Task: estimate the r2SCAN result for Hg$_2$Mg$_2$S$_3$Se (R3m).
Answer: volume 25.1 Å³/atom

Task: estimate the PET-OMat-S (machine-learned potential) result for Zn$_2$MgSe$_3$ (I$\bar{4}$m2) (-1% biaxial strain in the (001) plane).
Answer: mean lattice thermal conductivity at 300 K 11.61 W/(m K), lattice thermal conductivity across the c axis at 300 K 12.97 W/(m K) and mean lattice thermal conductivity at 300 K with a single isotope of each element 12.13 W/(m K)
Measurements on unstrained Zn2MgSe3 (alloy, P63mc) find a thermal conductivity of 2.287 W/(m K) (295 K, photopyroelectric calorimetry).

Task: estimate the HSE06 result for AlCdRbBr$_6$ (P312).
Answer: calculated band gap 4.49 eV

Q: What does PBEsol give for BiSrCsBr$_6$ (P312) (remark: without LO-TO splitting)?
A: The highest zone-center phonon frequency is 160 cm-1.